Simulation summary

Crystal	System	Theory	Cell volume per atom [Å^3/atom]	expt.
alpha-nickel sulphide	-1.2% (0001) biaxial strain	DFT (PBE)	13	unstrained NiS (P63/mmc): volume 13.60 Å³/atom (diffraction)